Simulation summary

## trigonal Cd2HgSe3 (No. 156)
PET-OMAD-S (machine-learned potential) results
lattice thermal conductivity (κxx + κyy + κzz)/3 at room temperature: 1.529 W m-1 K-1
κph(300 K) perpendicular to the c axis: 1.718 W m-1 K-1
c-axis lattice thermal conductivity at room temperature: 1.150 W m-1 K-1
Tr(κL)/3 at room temperature with zero isotopic mass variance: 1.541 W m-1 K-1

## wurtzite GaAs (No. 186), -1% isotropic strain within the (11-20) plane
r2SCAN results
remark: doubtful: two programs disagree under PBEsol
lattice thermal conductivity (κxx + κyy + κzz)/3 at room temperature: 40.68 W m-1 K-1
c-axis lattice thermal conductivity at room temperature: 41.26 W m-1 K-1
Tr(κL)/3 at room temperature with zero isotopic mass variance: 41.59 W m-1 K-1
observed: GaAs (F-43m): thermal conductivity 0.45 W/(cm K) (n-type); unstrained GaAs (F-43m): thermal conductivity 0.46 W/(cm K) (300 K)

## rhombohedral CaCdO2 (No. 166)
r2SCAN results
remark: doubtful
lattice thermal conductivity (κxx + κyy + κzz)/3 at room temperature: 9.056 W m-1 K-1
c-axis lattice thermal conductivity at room temperature: 7.169 W m-1 K-1
Tr(κL)/3 at room temperature with zero isotopic mass variance: 9.234 W m-1 K-1

## smithsonite (ZnCO3) (No. 167), -2% isotropic strain within the (11-20) plane
PET-MAD-S 1.6 (machine-learned potential) results
lattice thermal conductivity (κxx + κyy + κzz)/3 at room temperature: 5.738 W m-1 K-1
κph(300 K) perpendicular to the c axis: 5.610 W m-1 K-1
c-axis lattice thermal conductivity at room temperature: 5.994 W m-1 K-1
Tr(κL)/3 at room temperature with zero isotopic mass variance: 5.829 W m-1 K-1
observed: unstrained ZnCO3 (R-3c): thermal conductivity 3.43 W/(m K) (polycrystal, 97% dense, 308 K, steady state); unstrained ZnCO3 (smithsonite, R-3c): thermal conductivity 2.56 W/(m K) (298 K)

## tetragonal InAl2PAs2 (No. 119)
PET-MAD-S 1.6 (machine-learned potential) results
remark: doubtful
lattice thermal conductivity (κxx + κyy + κzz)/3 at room temperature: 22.18 W m-1 K-1
κph(300 K) perpendicular to the c axis: 25.92 W m-1 K-1
Tr(κL)/3 at room temperature with zero isotopic mass variance: 22.21 W m-1 K-1

## chalcopyrite BeSiN2 (No. 122), -1% isotropic strain within the (110) plane
PET-MAD-S 1.6 (machine-learned potential) results
lattice thermal conductivity (κxx + κyy + κzz)/3 at room temperature: 175.9 W m-1 K-1
κph(300 K) perpendicular to the c axis: 168.6 W m-1 K-1
c-axis lattice thermal conductivity at room temperature: 190.5 W m-1 K-1
Tr(κL)/3 at room temperature with zero isotopic mass variance: 184.0 W m-1 K-1

## tetragonal PbO (No. 87)
PET-OMAD-S (machine-learned potential) results
lattice thermal conductivity (κxx + κyy + κzz)/3 at room temperature: 1.760 W m-1 K-1
κph(300 K) perpendicular to the c axis: 0.709 W m-1 K-1
c-axis lattice thermal conductivity at room temperature: 3.862 W m-1 K-1
Tr(κL)/3 at room temperature with zero isotopic mass variance: 1.763 W m-1 K-1
observed: PbO (phase not stated): thermal conductivity 2.9 W/(m K) (polycrystal, 311 K), thermal conductivity 2.77 W/(m K) (ceramic, 310.9 K, bulk density 7.98 g/cm3), thermal conductivity 2.77 W/(m K) (ceramic, 311 K, bulk density 7.98 g/cm3, not fully dense)

## tetragonal B2NP (No. 122), at a pressure of 6 GPa
PET-MAD-S 1.6 (machine-learned potential) results
lattice thermal conductivity (κxx + κyy + κzz)/3 at room temperature: 210.5 W m-1 K-1
κph(300 K) perpendicular to the c axis: 221.4 W m-1 K-1
c-axis lattice thermal conductivity at room temperature: 188.8 W m-1 K-1
Tr(κL)/3 at room temperature with zero isotopic mass variance: 226.0 W m-1 K-1

## tetragonal In2AlAs2Sb (No. 119), at a pressure of 6 GPa
PET-MAD-S 1.6 (machine-learned potential) results
lattice thermal conductivity (κxx + κyy + κzz)/3 at room temperature: 7.443 W m-1 K-1
κph(300 K) perpendicular to the c axis: 8.700 W m-1 K-1
Tr(κL)/3 at room temperature with zero isotopic mass variance: 7.461 W m-1 K-1

## cubic Ca6SnO8 (No. 225), at a pressure of 3 GPa
PET-OMat-S+D3(BJ) (machine-learned potential) results
lattice thermal conductivity (κxx + κyy + κzz)/3 at room temperature: 10.11 W m-1 K-1
Tr(κL)/3 at room temperature with zero isotopic mass variance: 10.28 W m-1 K-1

## orthorhombic ScGaN2 (No. 31)
PET-OMAD-S (machine-learned potential) results
lattice thermal conductivity (κxx + κyy + κzz)/3 at room temperature: 51.15 W m-1 K-1
Tr(κL)/3 at room temperature with zero isotopic mass variance: 52.87 W m-1 K-1

## monoclinic ZrO2 (No. 14), -3.6% axial strain in the [010] direction
PET-OMat-S (machine-learned potential) results
lattice thermal conductivity (κxx + κyy + κzz)/3 at room temperature: 8.919 W m-1 K-1
Tr(κL)/3 at room temperature with zero isotopic mass variance: 8.996 W m-1 K-1
observed: ZrO2 (monoclinic, P21/c): thermal conductivity 7.1 W/(m K) (ceramic, 298 K, undoped)